Simulation summary

Crystal, Symmetry, Case, measured, Functional, Remark, Result
NaScS2, R-3m, "As_S center, 1 in 14", -, TASK, -, total magnetic moment per cell 1 μ_B; largest atomic spin magnetic moment 0.304 μ_B
MgZnSiO4, Pmc21, "neutral Mg vacancy, 28-atom cell", -, PBEsol, doubtful, total magnetic moment per cell 0.289 μ_B; largest atomic spin magnetic moment 0.053 μ_B
MgScRh4, F-43m, "Li_Mg center, 1 in 4", -, PBEsol, -, D(E) averaged from about 0.4 eV below to about 0.4 eV above E_F 0.897 states/eV per atom
CdSe, P42/mnm, -, CdSe (P63mc): volume = 28.05 Å³/atom (diffraction), vdW-DF-cx, -, average volume per atom 30.3 Å³ per atom
Hf2TiS6, -, "neutral S_Hf center in a sheet, 36-atom cell, from the pure elements", -, HSE06, doubtful: it includes the strain energy of another functional's geometry, E_f 6.92 eV
ZrTiPd14, P4/mmm, "neutral Pd vacancy (site 4 of 5), 32-atom cell, from the pure elements", -, SevenNet-l3i5 (machine-learned potential), -, E_f 1.37 eV
3C-silicon carbide, F-43m, "substitutional vanadium impurity at the Si site, 12.5% V", -, LAK, -, total magnetic moment per cell 1 μ_B; largest atomic spin magnetic moment 1.003 μ_B
Hf2Ti5N7, R-3m, "Pb substituting for Ti (site 3 of 3), 6.67% Pb", -, HSE06, -, D(E) averaged from about 0.4 eV below to about 0.4 eV above E_F 0.251 states/eV per atom
CsRbBi2S4, C2, -, -, r2SCAN, -, a 9.256 angstrom; b lattice parameter 10.07 angstrom; c 7.200 angstrom; density 4.391 g cm⁻³; ⟨d_NN⟩ 2.768 angstrom; β angle of the conventional unit cell 120.5 deg
TiSiC2, P3m1, -, -, LDA, doubtful, electron effective mass m* 0.28 m_e
Ca3Hg2AsP3, Cm, -, -, LDA, doubtful: it includes the strain energy of another functional's geometry, heat of formation -0.75 eV atom⁻¹
Sc4S(10-11) slab, R-3m, 8.8 Å film, -, r²SCAN+rVV10, "doubtful: the cells may differ in a second way, such as a distortion that only some of them made, so their differences needn't come from the stated change", specific surface energy 1.11 J m⁻²
SrNiH6, R-3m, -, -, HSE06, -, heat of formation -0.31 eV atom⁻¹
Ga5P3Se3, Pm, "Te_Se center (2-fold site), 1 in 9", -, DD-PBE0+SOC, -, theoretical max. energy gap near E_F 0.959 eV; theoretical energy gap between occupied and unoccupied states 0.959 eV
VMn2Ga(110) slab, Fm-3m, 4.1 Å film, -, PBEsol, doubtful, specific surface energy 2.36 J m⁻²
LaAgZn2, Fm-3m, "(110) surface, 7.2 Å film", -, r²SCAN+SOC, -, workfunction 3.30 eV